Calculated properties

intermetallic CoAl in Pmm2, Pm starting geometry by r²SCAN => net spin moment 0.6 μB/atom
tetragonal KNbO₃, under uniaxial strain of +0.8% in the [100] direction by PBEsol (remark: without LO-TO splitting) => highest Γ-point phonon frequency 576 cm⁻¹; vs expt.: unstrained KNbO3 (orthorhombic perovskite, Amm2): highest zone-centre phonon = 601 cm⁻¹ (ceramic, Raman)
ordered In₂S₁.₅Se₁.₅ in P2/m by HSE06@PBE => calculated minimum direct band gap 1.050 eV
NaFeAs (sodium iron arsenide) in P4/nmm, -1.2% (001) biaxial strain by PBEsol => DOS near EF (about ±0.2 eV) 0.520 states/eV per atom, elastic strain energy 2.151 meV atom⁻¹, average in-plane normal stress (+ tensile, − compressive) -1.629 GPa
BaPbHf₂O₆ (barium lead hafnium oxide) in Amm2 by PBEsol => V/N 14 Å3/atom
LiTiTe2 in P-3m1 by MACE-MPA-0 (machine-learned potential) => V/N 24 Å3/atom
LaScSi₂O₇ in C2, +2.4% (010) biaxial strain by SCAN => CBM effective mass 2.12 m_e
MgSiO₃ in Ibam by MACE-MPA-0+D3(BJ) (machine-learned potential) => V/N 14 Å3/atom; vs expt.: MgSiO3 (Pbca): volume = 10.41 Å³/atom (diffraction)
PtCu3 in Pm-3m by PBE => a 3.730 Å, mass per unit volume 12.35 g/cm³, mean NN distance 2.637 Å, shortest center-to-vertex distance in the Pt coordination polyhedron 2.637 Å, largest Pt–ligand distance in the first coordination shell 2.637 Å; vs expt.: a = 3.682 Å (ordered Cu3Au type)
CuGaSi in F-43m, on the lattice of AgGaSi by PW91 => DOS near EF (about ±0.2 eV) 0.332 states/eV per atom, Fermi velocity averaged over the Fermi surface 8.818 10⁵ m/s
ZrO2 in P42/nmc by LDA (remark: doubtful) => directional harmonic mean hole mass ⟨1/mh*⟩⁻¹ 1.583 m_e
intermetallic CuIn₂Sn₂ in C2/c, under uniaxial strain of -3% in the [010] direction by PBEsol => V/N 23 Å3/atom